Simulation summary

Crystal  Symmetry  Case  Functional  Remark  Result  lab value
hexagonal CsVI3  P63/mmc  -  r2SCAN  not the ground state  maximum site-projected spin moment 2.796 μ_B  ordered moment = 1.64 μB (for V, extrapolated to 0 K, by neutron scattering)
orthorhombic MgTiAu4(0 1 0)  Cmmm  12.9 Å film  r2SCAN  -  average DOS within approximately ±0.2 eV of the Fermi level 0.672 states/eV per atom  -
orthorhombic Sc4InS2  Cmcm  neutral missing S atom (V_S), 28-atom cell, from the pure elements  PET-OMat-S (machine-learned potential)  -  defect formation enthalpy ΔHf 4.4 eV  -
Mn3Al10  P63/mmc  Fe substituting for Mn, 1 in 6  PBEsol  -  ΔE_sub -0.2 eV  -
CsRbLa2O4  P-6m2  neutral Cs vacancy, 32-atom cell  HLE16  -  cell spin magnetic moment 1.004 μ_B; maximum site-projected spin moment 0.095 μ_B  -
trigonal TlHgInCl6  P312  -  r2SCAN  -  c33 17.47 GPa; c44 7.72 GPa; Voigt-Reuss-Hill Poisson ratio ν_VRH 0.372; polycrystalline longitudinal sound velocity 2.491 km s⁻¹; transverse sound velocity vt of the polycrystalline aggregate 1.124 km s⁻¹; Debye temperature derived from elastic moduli 120.4 K  -
orthorhombic scandium digermanide (ScGe2)  Cmcm  Al substituting for Ge (Al_Ge) (next to 2 Ge and 6 Sc), 1 in 36  PET-OMat-S (machine-learned potential)  -  ΔE_sub 0.5 eV  -
tetragonal BaZn2AlSn(1 0 0)  I4mm  4.6 Å film  r²SCAN+D3(BJ)+SOC  -  E_vac − EF 3.5 eV  -
orthorhombic gadolinium(III) telluride (Gd2Te3)  Pnma  -  TASK  -  maximum site-projected spin moment 6.798 μ_B  -
orthorhombic PdAg5(0 1 0)  Cmmm  12.0 Å film  r2SCAN  -  surface energy per unit area 1.0 J/m²  -
trigonal RbKZn2P2(11-20)  P-3m1  8.1 Å film  r2SCAN  -  electron affinity 2.0 eV  -
monoclinic AuTeSe  P2/c  -  r²SCAN+SOC  -  average DOS within approximately ±0.4 eV of the Fermi level 0.305 states/eV per atom  -
tetragonal TiFe3Al2(1 1 0)  P4/mmm  12.2 Å film  PBEsol  -  average DOS within approximately ±0.2 eV of the Fermi level 0.933 states/eV per atom; spin polarisation near the Fermi level -32.23 %; maximum site-projected spin moment 1.991 μ_B  -
monoclinic Hf4O  C2/c  W substituting for Hf (W_Hf) (14-fold site), 1 in 24  r2SCAN  doubtful  ⟨dNN⟩ (dopant site, 2-fold coordination) 2.180 Å  -
tetragonal BaMnP  P4/nmm  -  PBEsol  -  average DOS within approximately ±0.2 eV of the Fermi level 0.658 states/eV per atom; spin polarisation near the Fermi level -27.08 %; G_Hill 16.75 GPa; E_VRH 43.52 GPa; c11 103.3 GPa; c12 39.38 GPa  -
rhombohedral Ba2Pd6AlAs  R-3m  Ga substituting for Al (Ga_Al), 1 in 4  PBEsol  -  average DOS within approximately ±0.4 eV of the Fermi level 0.378 states/eV per atom  -
tetragonal Cs2InF5  P4/mmm  neutral missing F atom (V_F) (5-fold site), 32-atom cell  r²SCAN+rVV10  -  cell spin magnetic moment 1 μ_B; maximum site-projected spin moment 0.136 μ_B  -
orthorhombic HfTiNi2GaBi  Fdd2  -  HSE06  -  E_mix (ref. Hf2Ni2GaBi and Ti2Ni2GaBi, both I-42d) 9.639 meV atom⁻¹  -
rhombohedral In5Ga2As2Sb5  R3m  neutral missing Sb atom (V_Sb) (site 3 of 5), 42-atom cell  r²SCAN+D3(BJ)-ATM  -  average DOS within approximately ±0.4 eV of the Fermi level 0.096 states/eV per atom  -
La2Pt8P  Cm  neutral La-on-Pt antisite (site 2 of 5), 33-atom cell, from the pure elements  PBEsol  -  defect formation enthalpy ΔHf 2.3 eV  -
hexagonal Ca3Sn(0001)  P63/m  11.0 Å film  PBEsol  -  E_vac − EF 3.1 eV  -
monoclinic Ga3TeSeS  Cm  free-standing 2D crystal, 1 layer  HSE06+D3  -  cleavage energy Ecl 0.2 J/m²  -
monoclinic Cs4CrSe2S2  C2  -  r2SCAN  -  magnetization M 0.2 μ_B/atom  -
monoclinic TiPt2Zn2(1 1 0)  C2/m  9.8 Å film  r²SCAN+SOC  doubtful: it includes the strain energy of another functional's geometry  surface energy per unit area 2.1 J/m²  -
cubic PdAl2  Fm-3m  Li substituting for Al (Li_Al), 1 in 32  PET-OMat-S (machine-learned potential)  -  ΔE_sub 0.5 eV  -
HfZrGe2  Pmc21  -  r²SCAN+D3(BJ)  -  formation enthalpy -0.8 eV atom⁻¹  -
tetragonal KBa3Nb4O12  P4/mmm  -  HSEsol  -  average DOS within approximately ±0.4 eV of the Fermi level 0.197 states/eV per atom  -
Ti3TaRu2  P4/mmm  (110) surface, 4.3 Å film  SOGGA  doubtful: it includes the strain energy of another functional's geometry  surface energy per unit area 2.6 J/m²  -
RhPtSi  F-43m  Au substituting for Pt, 1 in 8  r²SCAN+SOC  -  average DOS within approximately ±0.4 eV of the Fermi level 0.301 states/eV per atom  -
TiSiO4  -  (010) film, about 9 Å thick (on the ordered crystal's own axes), with Se for the outermost O  r2SCAN  -  calculated Eg 0.0 eV  -
monoclinic Mg6S5Se(0 1 0)  C2/m  11.1 Å film  HSE06  -  electron affinity 3.0 eV  -
monoclinic Ti2Pt3Se10  C2/m  free-standing 2D crystal, 2 layers  HSE12  -  calculated Eg 1.0 eV  -